First-principles data

Within LAK, In7Cu2Ag2Au (space group P2) (at 2 GPa) is found to have a computed band gap E_g of 0.0 eV. Within r2SCAN meta-GGA, Sr2HfPbO6 (space group Fm-3m) (on the lattice of Sr2TiPbO6) (remark: doubtful) is found to have an electron effective mass m* of 0.37 m_e. Within DFT-LDA, NbTi2N3 (space group Cmcm) is found to have a computed band gap E_g of 0.0 eV. Within DFT-LDA, Cd7S5Se2 (space group I-4m2) (+1.12% shear strain between [001] and [110]) is found to have a computed band gap E_g of 0.6 eV. MoWTaP3 (space group P-6) was studied in DFT-LDA, where its ΔH_f equals -0.8 eV atom⁻¹. TaN (space group P6_3/mmc) was studied in PET-OMAD-S (machine-learned potential), where its atomic volume equals 10 A^3/atom. Experiment gives it a volume of 9.89 Å³/atom (diffraction). Within GGA-PBE, ordered Si0.5Sn0.5 (space group P6_3mc) is found to have an atomic volume of 28 A^3/atom. GePb2O6 (space group C222) was studied in MACE-MPA-0 (machine-learned potential), where its atomic volume equals 24 A^3/atom. Ta2Ni (space group Fm-3m) (-1.6% uniaxial strain along [001]) was studied in GGA-PBEsol, where its calculated density equals 13.76 g cm⁻³, its average nearest-neighbor distance ⟨d_NN⟩ equals 2.545 Å, its min. Ta–1NN distance equals 2.545 Å, its longest Ta–X distance (X = first-shell neighbor) equals 2.545 Å and its mean transverse normal strain equals 0.593 %. SnAl2Ga2O8 (space group C2/m) was studied in r2SCAN meta-GGA, where its calculated density equals 5.048 g cm⁻³, its average nearest-neighbor distance ⟨d_NN⟩ equals 1.839 Å, its lattice parameter a equals 11.96 Å, its unit cell dimension b equals 3.054 Å, its lattice parameter c equals 9.467 Å and its interaxial angle β in the conventional cell equals 123.2 °. Within GGA-PBE, HfMoC2 (space group P-3m1) is found to have an average DOS within approximately ±0.2 eV of the Fermi level of 0.393 states/eV per atom and an average Fermi velocity of 3.326 10⁵ m/s. Within PET-OMat-S (machine-learned potential), Sn2NbS3Se3 (space group P3m1) (remark: doubtful: it includes the strain energy of another functional's geometry) is found to have a ΔH_f of -0.5 eV atom⁻¹. PbCr3 (space group Pm-3n) was studied in GGA-PBEsol (remark: doubtful), where its ΔH_f equals 0.6 eV atom⁻¹. Within GGA-PBE, rock-salt CrN (space group Fm-3m) (-2% uniaxial strain along [111]) (remark: not the ground state; doubtful: the average over energy may be far from the value at the Fermi level itself, and can even change the other way) is found to have an average DOS within approximately ±0.2 eV of the Fermi level of 1.146 states/eV per atom. Within PBEsol+SOC, L12 Pd3Ti (space group Pm-3m) (on the lattice of TiZn3) (remark: doubtful) is found to have an average DOS within approximately ±0.2 eV of the Fermi level of 0.350 states/eV per atom and an average Fermi velocity of 2.379 10⁵ m/s. Within GGA-PBEsol, HfZrBa2O6 (space group Fm-3m) is found to have a bulk modulus of 168 GPa.